Calculated properties

- dhcp Co (P63/mmc), (0001) surface, 13.9 Å film: r²SCAN net magnetic moment μ 1.76 μB per atom
- rhombohedral NaCrSe₂(112̄0) (R3̄m), 7.4 Å thick film: r²SCAN net magnetic moment μ 0.75 μB per atom
- CoFe, (001) film, about 8 Å thick ({110} on the underlying cubic axes), with Mn for the outermost Fe: AM05 net magnetic moment μ 2.08 μB per atom
- cubic MnPd₂Li (Fm3̄m): GGA-PBEsol net magnetic moment μ 1.11 μB per atom
- orthorhombic Fe₂AlB₂(100) (Cmmm), 4.3 Å thick film: GGA-PBEsol net magnetic moment μ 0.53 μB per atom
- rhombohedral vanadium sesquioxide(0001), 7.1 Å thick film: RPBE net magnetic moment μ 0.67 μB per atom
- tetragonal Sr₂FeO₃Cl(100) (P4/nmm), 9.7 Å thick film: r²SCAN (remark: not the ground state) net magnetic moment μ 0.67 μB per atom
- CrIBr₂, sheet: r²SCAN net magnetic moment μ 0.75 μB per atom
- trigonal cobalt(II) iodide (P3̄m1), sheet, 2 ML: DFT-LDA net magnetic moment μ 0.45 μB per atom
- trigonal CoAl₂ (P3̄m1): r²SCAN net magnetic moment μ 0.27 μB per atom
- tetragonal CuMnAs(100) (P4/nmm), 3.5 Å thick film: GGA-PBEsol (remark: not the ground state) net magnetic moment μ 1.10 μB per atom
- calcite-type titanium borate: GGA-PBEsol net magnetic moment μ 0.20 μB per atom
- chromium dioxide, (001) film, thickness of about 7 Å, with substitution of the outermost O by Se: WC net magnetic moment μ 0.68 μB per atom
- Pt₂Ni₃, (100) film, ~8 Å thick ({211} of the parent cubic lattice): GGA-PBEsol net magnetic moment μ 0.61 μB per atom
- orthorhombic FeNiB₂(010) (Pmc2₁), 7.8 Å thick film: GGA-PBEsol net magnetic moment μ 0.29 μB per atom
- orthorhombic FePdNi(010) (Imm2), 8.8 Å thick film: GGA-PBEsol net magnetic moment μ 1.31 μB per atom
- hexagonal RhCo(112̄0) (P6̄m2), 4.0 Å thick film: RPBE net magnetic moment μ 1.46 μB per atom
- orthorhombic TiVO₄(010) (Pmn2₁), 3.7 Å thick film: HSE06+D3(BJ)-ATM net magnetic moment μ 0.17 μB per atom
- rhombohedral CrMn₃O₈ (R3̄m): PBE+D3(BJ) net magnetic moment μ 0.92 μB per atom
- CrTi3ZrN5 (I4mm), (110) surface, 8.6 Å film: r²SCAN net magnetic moment μ 0.28 μB per atom
- L10 NiFe(110) (P4/mmm), 7.0 Å thick film: GGA-PBEsol net magnetic moment μ 1.65 μB per atom
- orthorhombic Cu₄MnCdSn₂S₈ (Amm2): r2SCAN+rVV10 net magnetic moment μ 0.31 μB per atom
- monoclinic chromium(III) chloride (C2/m): rev-vdW-DF2 net magnetic moment μ 0.75 μB per atom; vs measured: CrCl3 (rhombohedral low-temperature phase, R-3): saturation moment per atom 0.75 μB (in a saturating field, 2 K, magnetization)
- Ta₃CrSe₈, sheet: HSE net magnetic moment μ 0.16 μB per atom